First-principles data

| compound | symmetry | system | measured | functional | remark | result |
|---|---|---|---|---|---|---|
| monoclinic Pb2Si3C3 | Pm | - | - | PET-OMat-S (machine-learned potential) | - | lowest ω_opt(Γ) (< 0 if imaginary) 12.57 cm^-1 |
| SrCaIn2Sn8 | C2/m | - | - | LDA | - | density of states within about 0.4 eV of the Fermi energy 0.431 states/eV per atom; mixing energy relative to SrInSn4 and CaInSn4 in the Immm structure 4.070 meV atom⁻¹ |
| rhombohedral Zn3CaBa2O3S3 | R3 | under biaxial strain of -4.5% in the (0001) plane | - | HSE06 | - | calculated bandgap energy 3.99 eV |
| trigonal Mo3TiS5Te3 | P3m1 | - | - | HSE06+D3(BJ) | - | lowest ω_opt(Γ) (< 0 if imaginary) 23.41 cm^-1 |
| orthorhombic RuNbTa2N4 | Pmm2 | - | - | PET-OMat-S (machine-learned potential) | without LO-TO splitting | top zone-centre optical mode 635 cm^-1 |
| In2Si2O7 | C2/m | -2% uniaxial strain along [001] | unstrained In2Si2O7 (C2/m): highest zone-centre phonon = 1175 cm⁻¹ (infrared spectroscopy) | PBEsol | without LO-TO splitting | top zone-centre optical mode 1131 cm^-1 |
| cubic BaFeO3 | Pm-3m | at 6 GPa | BaFeO3 (R3m) at ambient pressure: volume = 13.08 Å³/atom (293 K, diffraction) | r2SCAN | - | average volume per atom 11.8 Å³ per atom |
| orthorhombic BiAlO4 | Cmcm | - | - | SCAN0 | - | calculated bandgap energy 2.86 eV |
| tetragonal Cr2LuSi2 | I4/mmm | - | - | PBEsol | - | ΔHf -0.48 eV per atom |
| tetragonal ordered Mg0.4Cd0.2Zn0.4O | I-4m2 | - | - | HISS | without LO-TO splitting | top zone-centre optical mode 668 cm^-1 |
| orthorhombic IrTi | Cmmm | under biaxial strain of +1.5% in the (001) plane | - | PBEsol | without LO-TO splitting | top zone-centre optical mode 290 cm^-1 |
| tetragonal B3N2P | I-4m2 | -1.6% axial strain in the [110] direction | - | LDA | - | calculated Eg^dir 1.578 eV |
| tetragonal AuTiZr2 | P4/mmm | under biaxial strain of +0.8% in the (100) plane | - | EAM (force field) | - | average volume per atom 21.1 Å³ per atom |
| Zr2TaSiC4 | P3m1 | - | - | MACE-MPA-0 (machine-learned potential) | - | GH 38.78 GPa; E_VRH 107.5 GPa; elastic constant C11 206.7 GPa; elastic constant C12 125.0 GPa; elastic constant C13 127.6 GPa; elastic constant C33 251.5 GPa |
| cubic GaCoLaCa | F-43m | - | - | PET-OMat-S (machine-learned potential) | not the ground state | lowest ω_opt(Γ) (< 0 if imaginary) 69.44 cm^-1 |
| tetragonal Ir2CoTa | I-4m2 | - | - | MACE-MPA-0 (machine-learned potential) | - | GH 143.8 GPa; E_VRH 367.6 GPa; elastic constant C11 426.9 GPa; elastic constant C12 235.0 GPa; elastic constant C13 188.6 GPa; elastic constant C33 414.4 GPa |
| trigonal ordered Mg0.125Cd0.875Te | P3m1 | - | - | LDA | doubtful: it includes the strain energy of another functional's geometry | ΔHf -0.33 eV per atom |
| trigonal ZnGa2Ni3 | P-3m1 | - | - | HSE06 | - | bulk modulus K 164 GPa |
| MgCdHg2Se4 | I-42m | - | - | r2SCAN | - | average volume per atom 28.5 Å³ per atom |
| CdSiP2 chalcopyrite | - | - | smallest direct gap = 2.65 eV (chalcopyrite, 293 K, thermoreflectance) | r2SCAN | - | calculated Eg^dir 1.613 eV |
| AuGaSe2 | C2/m | - | - | r2SCAN | - | average volume per atom 23.7 Å³ per atom |
| cubic IrSi2 | Fm-3m | - | - | vdW-DF2 | - | average volume per atom 16.9 Å³ per atom |
| cubic CrV3 | Fm-3m | keeping the V3Mo lattice | - | PBEsol | - | net magnetization 0.00 Bohr magnetons per atom |
| hexagonal ordered Sc2In0.5Al0.5 | P-6m2 | - | - | r2SCAN | - | basal-plane resistivity due to electron-phonon scattering at room temperature 100.6 μΩ-cm; e-ph resistivity at room temperature (I ∥ c) 48.32 μΩ-cm; electron-phonon coupling constant λ 0.489; electronic mean free path ℓ at room temperature 2.180 nm |
| Lu2O2Se | P-3m1 | - | - | AM05 | - | average volume per atom 16.0 Å³ per atom |
| trigonal SnPtTe3S | P3m1 | +0.5% axial strain in the [11-20] direction | - | rVV10 | - | lowest ω_opt(Γ) (< 0 if imaginary) 31.80 cm^-1 |
| CsPS2 | R-3m | - | - | LDA | - | calculated bandgap energy 0.58 eV |
| cubic Mo7Ge | Pm-3 | - | - | r2SCAN | - | electron-phonon coupling constant λ 0.741; electronic mean free path ℓ at room temperature 2.626 nm |
| trigonal Al3BN2Sb2 | P3m1 | - | - | r2SCAN | - | density of states within about 0.2 eV of the Fermi energy 0.171 states/eV per atom |
| Sn3Si7 | I-4m2 | -1.5% biaxial strain in the (001) plane | - | r2SCAN | - | strain along the (001) plane normal 1.226 % |
| monoclinic Pd2Ra3BaO6 | C2 | - | - | LDA | doubtful: it includes the strain energy of another functional's geometry | mixing energy relative to Ra2PdO3 and Ba2PdO3 in the Immm structure 2.467 meV atom⁻¹ |
| rhombohedral AlScPAs | R3m | +1% biaxial strain in (11-20), no Poisson relaxation | - | r2SCAN | - | E(ε) − E(0) 2.484 meV atom⁻¹; ⟨σ∥⟩ (tension positive) 1.597 GPa |